Simulation summary

compound  symmetry  system  functional  volume [Å³/atom]  measured
Ge5Si  P3m1  under biaxial strain of +2.25% in the (11-20) plane  GFN1-xTB (tight binding)  25  -
CaCu5-type SrCu5  -  -  DFT (LDA)  15  volume 16.21 Å³/atom (diffraction)
ordered Sc0.5In0.5N  P-4m2  under biaxial strain of -2% in the (001) plane  DFT (LDA)  14  -
NbSiC  P4/nmm  -  PET-MAD-S 1.6 (machine-learned potential)  12  -